First-principles data

## BeS$_2$Zn in R3m, ε$_{biax}$ = +0.8% in the (0001) plane
MACE-MPA-0 (machine-learned potential) results
volume: 18 Å³/atom

## CuTa$_5$ in Cmmm
HSE06 results
volume: 17 Å³/atom

## KO$_2$Rb$_3$ in P-4m2
HSE06 results
volume: 25 Å³/atom

## Al$_2$Fe$_7$ in P-3m1
r2SCAN results
volume: 12 Å³/atom

## C$_6$HfSi$_4$Ti in Cm
HSE06 results
volume: 12 Å³/atom

## La2PtCu in Amm2
MS1 results
volume: 25 Å³/atom

## CHgP$_2$ in P2$_1$/c
rVV10 results
volume: 24 Å³/atom

## Co$_9$CuPd$_2$ in Immm
PBEsol results
volume: 11 Å³/atom

## Al$_2$Co$_2$PbSi in Imma
HSE06 results
volume: 15 Å³/atom

## IrRhSnZn in F-43m
PBEsol results
volume: 15 Å³/atom

## hexagonal PtSn
HISS results
volume: 20 Å³/atom
experimental value: volume = 19.81 Å³/atom (diffraction)

## Ni$_3$Pb in I4/mmm
HISS+SOC results
volume: 13 Å³/atom

## pentacopper silicide (Cu$_5$Si) in P-62m
r2SCAN results
volume: 12 Å³/atom

## Rh$_2$Ta$_3$Ti in P4mm
MS-B86bl results
volume: 16 Å³/atom

## C$_2$CoY in Amm2
r2SCAN results
volume: 12 Å³/atom

## AgCdHfZr in P4mm
PET-MAD-S 1.6 (machine-learned potential) results
remark: doubtful: it relaxed to a cell whose proportions differ from the given one's by over 8%
volume: 21 Å³/atom